Calculated properties

With BLYP, we obtain for 9R Li [R-3m] (+1% uniaxial strain along [0001]) an atomic volume of 19.7 Å3/atom. In experiments on unstrained Li (R-3m), the volume is 21.06 Å³/atom (20 K, diffraction). Calculations on SnSi2O6 [C2] (+1% [001] uniaxial strain) with PBEsol yield an atomic volume of 14.2 Å3/atom. Calculations on zinc-blende SiGe with PBE yield an atomic volume of 22.1 Å3/atom. With PBE, we obtain for zinc-blende ZnS [F-43m] an atomic volume of 20.2 Å3/atom. In the lab, it shows a volume of 19.78 Å³/atom (diffraction).